[PBEsol] Ba2Pb2As2O (I4/mmm): average volume per atom = 28.3 Å^3/atom
[PBEsol] GeSi5N8 (F-43m), at 4 GPa: average volume per atom = 8.4 Å^3/atom
[r2SCAN] tristrontium silicate (I4/mcm): average volume per atom = 14.2 Å^3/atom [observed: Sr3SiO5 (P4/ncc): volume = 14.44 Å³/atom (diffraction)]
[EAM (force field)] Co₁₀TiAl (Imm2): average volume per atom = 12.0 Å^3/atom
[PBEsol] Ba₄SeS₂Te (Pmmm): average volume per atom = 35.2 Å^3/atom
[PBEsol] Ti2VCN2 (Cm): average volume per atom = 9.4 Å^3/atom
[r2SCAN] LaScO2 (R-3m): average volume per atom = 19.6 Å^3/atom
[optB86b-vdW] Co₂WSi₃ (P-4m2): average volume per atom = 13.6 Å^3/atom
[PET-OMAD-S (machine-learned potential)] RbLi₂InBr₅Cl (P1), at 2 GPa: average volume per atom = 27.8 Å^3/atom
[GFN1-xTB (tight binding)] wurtzite gallium arsenide (P6₃mc), +1.5% biaxial strain in the (11-20) plane: average volume per atom = 24.6 Å^3/atom [observed: unstrained GaAs (F-43m): volume = 22.59 Å³/atom (diffraction)]
[PBEsol] Bi2Se3 (P21/m), -3% biaxial strain in the (100) plane: average volume per atom = 29.5 Å^3/atom [observed: unstrained Bi2Se3 (R-3m): volume = 28.38 Å³/atom (diffraction)]
[HSE06] Zn3Al3Sb2AsSe3 (Cm): average volume per atom = 25.2 Å^3/atom
[r2SCAN] B1 magnesium selenide, -2.25% uniaxial strain along [111]: average volume per atom = 20.1 Å^3/atom
[PBE0-1/3+SOC] Cu₂GeSTeSe (P2₁): average volume per atom = 22.2 Å^3/atom
[HSE06] Sb₃GaAlN₅ (R3m): average volume per atom = 15.1 Å^3/atom
[PBEsol] TiSe (P63/mmc): average volume per atom = 16.5 Å^3/atom [observed: volume = 17.06 Å³/atom (diffraction)]